Compound, Symmetry, Case, experimental value, Functional, Incompressibility [GPa]
TaV3O8, Immm, -, -, r2SCAN+U, 244
rhombohedral Y6IrO12, "R-3, #148", -, -, r2SCAN, 155
ScNb2, P-3m1, -, -, r2SCAN, 117
trigonal Li2Al2Sb2O9, "P-3c1, #165", no spin, -, r2SCAN, 178
Cu3ScGa2O6, C2/m, -, -, r2SCAN+U, 161
tetragonal Pa2Te, "P4/nmm, #129", -, -, r2SCAN+D4, 90
rhombohedral LiZnGaSi3AsSe, "R-3m, #166", -, -, r2SCAN, 69
orthorhombic HfWRe2N6, "Cmcm, #63", -, -, r2SCAN, 254
rhombohedral Al7O3N5, "R3m, #160", -, -, r2SCAN, 212
orthorhombic CsFe4Te4, "Pmmm, #47", -, -, r2SCAN, 18
Y6Cu11O24, P-1, -, -, r2SCAN+U, 155
monoclinic In2Te3S2, "C2/m, #12", -, -, r2SCAN+rVV10, 21
cubic LiCo2Si, "Fm-3m, #225", -, -, r2SCAN, 193
monoclinic GeSe, "C2/m, #12", -, GeSe (Pnma): bulk modulus 37.9 GPa, r2SCAN, 15
monoclinic Sc2WC3, "C2/m, #12", -, -, r2SCAN, 212
KBiSe2, R-3m, -, -, r2SCAN+rVV10, 38